Calculated properties

crystal	symmetry	system	functional	remark	result	experiment
GeSi8C3	#156	neutral vacant C site (VC) (site 1 of 3), 36-atom cell	DFT (PBEsol)	-	density of states within about 0.4 eV of the Fermi level 0.219 states/eV per atom	-
aluminum nitride (AlN)	-	(10-10) surface, 5.4 Å film	DFT-LDA	-	electron affinity 3.3 eV	AlN (P63mc): electron affinity 1.9 eV
MoPO5	P4/n	neutral Mo vacancy, 28-atom cell, from the pure elements	DFT (PBEsol)	-	defect formation energy 9.7 eV	-
Hf2TaC3	P-3m1	-	DFT (PBEsol)	-	bulk modulus 285 GPa	-
LiAg3C2O6	#1	-	SevenNet-0 (machine-learned potential)	doubtful: the cell and its end members may not have kept one structure	energy of mixing from Ag2CO3 and Li2CO3 in the P21/m structure 18.76 meV/atom	-
CsGaS2-mC16	-	-	DFT (PBE)	-	lattice constant a 7.732 Å; lattice constant b 12.39 Å; lattice constant c 6.007 Å	a = 10.572, b = 10.571, c = 16.085 Å (monoclinic TlGaSe2 type, layered, single crystal, 293 K, single-crystal XRD, on the paper's own axes)
TaW3Ag	#8	-	DFT (PBE)	-	volume 17 Å³ per atom	-
Sc2GaN3	#164	-	PET-OMat-S (machine-learned potential)	-	volume 11 Å³ per atom	-
Ge2ScSbTe5	#8	-	DFT (PBEsol)	-	calculated band gap 0.3 eV	-
LaFeSi	-	slab cut parallel to the (100) plane, about 8 Å thick (on the ordered crystal's own axes), with Y for the outermost La	optB88-vdW	-	net moment 0.4 μB per atom	-
In2AlGaO6	#146	-	MACE-MPA-0 (machine-learned potential)	doubtful: the cell and its end members may not have kept one structure	energy of mixing from InAlO3 and InGaO3 in the R32 structure -1.652 meV/atom	-
CoNi3B2(110) surface	#42	5.4 Å film	DFT (PBEsol)	-	work function 4.9 eV	-
Y2PF3	#65	neutral vacant F site (VF) (site 1 of 2), 24-atom cell, from the pure elements	r2SCAN meta-GGA	-	defect formation energy 6.3 eV	-
CdZnSeTe	P3m1	-	PET-OMat-S (machine-learned potential)	-	energy of formation -0.5 eV per atom	-
MnNiTi2O6	R3	Au substituting for Ni, 1 in 4	r2SCAN meta-GGA	-	lattice constant a 5.124 Å; lattice constant c 13.86 Å; mean distance from the doped site to its 6 nearest neighbours 2.491 Å; change in volume per atom 1.611 %	-
ordered Ge0.5Si0.5O2	#14	Cr on the Ge site (CrGe), 1 in 8	r²SCAN+rVV10	-	net spin moment of the cell 2 μB; largest spin moment on one atom 1.724 μB	-